At the derived from HSE06, and from the study of doping limits (r2SCAN, against HSE06's band edges) level, Ca2H3Br (space group P-3m1, No. 164) shows a separation of the n-type and p-type Fermi-level pinning energies of 0.96 eV.

According to DFT (r2SCAN), thoreaulite (SnTa2O6) has a mean atomic volume of 13 Å^3/atom. When SnTa2O6 (Cc) is measured, the volume is 12.85 Å³/atom (diffraction).

At the a Pourbaix diagram (r2SCAN, with tabulated energies of ions and oxides) level, La3Lu3Se7S2 (space group P21/m) (pH: 7) shows an energy above the Pourbaix hull at pH = 7 and E = 1.23 V of 4.14 eV/atom, a mole fraction of constituent elements other than O and H leached or evolved as gas at 1.23 V, pH 7 of 100 % and a volume of O-bearing solid corrosion products normalized to the volume of material consumed (pH 7, 1.23 V) of 0.0.

According to r2SCAN+rVV10, CsPt2B2 (space group I4/mmm) has a formation energy per atom of -0.1 eV/atom.

According to r2SCAN+rVV10, Sr2PCl (space group I41/amd, No. 141) has a formation energy per atom of -2.0 eV/atom.

According to PBEsol, ZrO2: monoclinic ZrO2 with 1 N and 3 H added, and 2 O removed, in charge state +2, structure 83e433 has an energy relative to the initial configuration of -0.63 eV.

At the HSE06+D3 level, CdAl2PoTe3 (space group Cm) shows a mean atomic volume of 31 Å^3/atom.

According to HSE06 with charge correction, with the valence edge from PBE+U shifted to HSE06, the Ca defect in Ga19In17N36 (layer thickness 10 nm) has an energy level above the valence-band maximum (VBM) of 0.5151 eV.

At the DFT (r2SCAN) level, BaScPt2(100) (space group P21/m, No. 11) shows a γ_surf of 0.5 J m⁻².

According to the study of a defect (r2SCAN, against HSE06's band edges), an interstitial hydrogen atom (H_i) in LiP (space group P21/c, No. 14) has a defect formation enthalpy at mid-gap EF under the growth conditions most favourable to the defect of 1.47 eV and a H⁺ interstitial formation energy at the valence band edge of 0.73 eV.

At the DFT (r2SCAN) level, CeFe2Si2 (space group I4/mmm) (no spin) shows a calculated E_gap of 0.0 eV.

At the r2SCAN+D4 level, HfO(TeO3) (space group P21/c, No. 14) shows a net magnetization of 0.0 μB per atom.

At the r2SCAN+rVV10 level, Sc4C2PI (space group R-3m, No. 166) shows a net magnetization of 0.0 μB per atom.

According to r2SCAN+rVV10, K3Cu3SeS2 (space group Cmcm, No. 63) has a mean atomic volume of 22 Å^3/atom.

According to DFT (r2SCAN), TaRhGe (space group Pnma, No. 62) has a mean atomic volume of 15 Å^3/atom.

According to DFT (r2SCAN), Si: silicon with 1 C added and 3 Si removed, in charge state −2, structure c1478a has an energy relative to the initial configuration of -2.58 eV.